Computed values

GGA-PBEsol predicts that Ca3N (space group P-3m1) has a phonon-limited resistivity at 300 K along the best direction of 6.94 μΩ cm, a ratio of the highest to the lowest resistivity by direction of 28.18, a phonon-limited resistivity at 77 K by Ziman's formula of 1.39 μΩ cm, a rise of the phonon-limited resistivity with temperature at 300 K of 0.38 % per K, a Drude lifetime of the electrons at 300 K of 78.6 fs and a plasma energy in PBEsol of 2.47 eV. r²SCAN gives tetragonal Rh2SrB2 (space group I4/mmm, tetragonal) a volume of 16.0 Å³ per atom. In experiments on Rh2SrB2 (Fddd), the volume is 15.02 Å³/atom (diffraction). r2SCAN+rVV10 gives Pd3Tl2S2 (space group R-3m) a volume of 19.7 Å³ per atom. self-consistent phonons (a learned potential corrected by PBEsol, on DFT's structure as the potential relaxed it when warm) gives tetragonal RuNb2H2 (space group I4/mmm, tetragonal) (temperature: 300) a lowest static frequency in the superlattice at 300 K by SCPH in a potential corrected to PBEsol of 21 cm⁻¹, a static frequency of the softest mode that doubles the cell at 300 K by SCPH in a potential corrected to PBEsol of 58 cm⁻¹, a static frequency of the lowest optical mode at Γ at 300 K by SCPH in a potential corrected to PBEsol of 130 cm⁻¹, an anharmonicity σ at 300 K by SCPH in a potential corrected to PBEsol of 0.47, a volume at 300 K by SCPH in a potential corrected to PBEsol of 10.64 Å³ per atom and a vibrational free energy at 300 K by SCPH in a potential corrected to PBEsol of 47.8 meV per atom. r²SCAN gives rhombohedral TlSbTe2 (space group R-3m, rhombohedral) a theoretical band gap of 0.32 eV. r²SCAN gives rhombohedral Hf4CN2S2 (space group R-3m, rhombohedral) (wavelength: 633, thickness: 10) a reflectance at 633 nm of 21 %, a plasmonic quality −ε1/ε2 at 633 nm of 0.00, a lightness L* of 55, a redness a* of -1, a yellowness b* of -5 and a chroma C* of 5. HSE gives triclinic Na2CaC2O6 (space group P1, triclinic) a theoretical least direct gap of 6.23 eV. r2SCAN+rVV10 predicts that rhombohedral BiSbTeS2 (space group R3m, rhombohedral) has a static dielectric constant of 74.9. r²SCAN predicts that monoclinic Rb2NbO6As (space group P21/m, monoclinic) has a net magnetic moment of 0.00 μB per atom. GGA-PBEsol predicts that cubic GaPdMg2 (space group Fm-3m, cubic) has a formation energy of -0.41 eV per atom. r²SCAN predicts that orthorhombic NiBaLiGe (space group Cmcm, orthorhombic) has a net magnetic moment of 0.00 μB per atom. r²SCAN gives CaRhPdGe2 (space group I-4m2) a formation energy of -0.77 eV per atom. r2SCAN+rVV10 predicts that monoclinic RhSc3O6 (space group C2/m, monoclinic) has a formation energy of -2.98 eV per atom. G0W0@r2SCAN gives rhombohedral InS (space group R3m, rhombohedral) (start: r²SCAN) a least direct gap by G0W0 from r2SCAN of 1.83 eV and an excess of the least direct gap over the band gap by G0W0 from r2SCAN of 0.00 eV. Experiment gives InS (Pnnm) a smallest direct gap of 2.44 eV (single crystal, 300 K, optical measurements). r²SCAN predicts that Au5Cd8O2 (space group I4/mmm) has a net magnetic moment of 0.00 μB per atom. r2SCAN+rVV10 with independent particles and HSE06's gap, at 589 nm predicts that tetragonal HgRb2Cl4 (space group P4/mmm, tetragonal) has a birefringence at 589 nm, if that lies below the direct gap of 0.177 and a refractive index at 589 nm, if that lies below the direct gap of 1.72. r2SCAN+rVV10 predicts that monoclinic KGeIF2 (space group P21/m, monoclinic) has a net magnetic moment of 0.00 μB per atom. r2SCAN+rVV10 predicts that K2S2 (space group Immm) has a net magnetic moment of 0.00 μB per atom. r2SCAN+rVV10 gives tetragonal HgBiI5 (space group P4/n, tetragonal) a volume of 41.6 Å³ per atom. r2SCAN+rVV10 predicts that CdAlSbS (space group R3m) has a theoretical Kane energy of the transition across the least direct gap of 0.76 eV. r²SCAN predicts that orthorhombic WHfSi (space group Pnma, orthorhombic) has a density of 13.15 g/cm³, an energy above competing phases of -34 meV/atom, a cohesive energy of 6.99 eV/atom and a states at Fermi level of 0.36 per eV per atom. r2SCAN with independent particles and optB86b-vdW's gap gives trigonal TeSe (space group P3121, trigonal) an electronic permittivity by independent particles of 35.59 and a spread of the onset of absorption between polarisations of 0.24 eV. r2SCAN+rVV10 predicts that monoclinic SnCrCsSe4 (space group Pm, monoclinic) has a volume of 30.4 Å³ per atom. G0W0 with the Bethe-Salpeter equation (from r2SCAN) predicts that hexagonal CsAs4O6Cl (space group P6/mmm, hexagonal) (remark: estimated for the indirect exciton, with the direct one at 5.14 eV) has a theoretical optical gap by G0W0 and the Bethe-Salpeter equation of 5.05 eV. G0W0@r2SCAN predicts that half-Heusler IrZrAs (start: r²SCAN) has a least direct gap by G0W0 from r2SCAN of 0.91 eV and an excess of the least direct gap over the band gap by G0W0 from r2SCAN of 0.00 eV. r2SCAN+rVV10 with independent particles and r2SCAN+rVV10's gap, where absorption reaches 1 per μm gives trigonal ZnCdSe2 (space group P3m1, trigonal) a photon energy at which absorption reaches 1 per μm of 1.29 eV. GGA-PBEsol gives B1 HfC a product of λ and the phonons' mean square energy of 490 meV² and a logarithmic mean energy of the phonons that couple of 38.5 meV. r²SCAN predicts that Dy3BiGe3S12 (space group P1) has a volume of 22.0 Å³ per atom. r²SCAN predicts that hexagonal TiBaS3 (space group P63mc, hexagonal) has a formation energy of -1.94 eV per atom. r2SCAN+rVV10 predicts that monoclinic MoO3·H2O (space group Cc, monoclinic) has a volume of 10.7 Å³ per atom. HSE predicts that rhombohedral Pb2TeI2 (space group R-3m, rhombohedral) has a theoretical least direct gap of 1.99 eV. r2SCAN+rVV10 gives defect chalcopyrite Ga2HgSe4 (space group I-4, tetragonal) a hole mass in the heaviest direction of 0.73 mₑ, a holes' distance to the next band at their edge of 0.00 eV, an electrons' least distance to the next band, among the states near their edge of 1.53 eV, a holes' least distance to the next band, among the states near their edge of 0.00 eV, a distance from the electrons' edge to the other spin's of 0.00 eV and a distance from the holes' edge to the other spin's of 0.00 eV.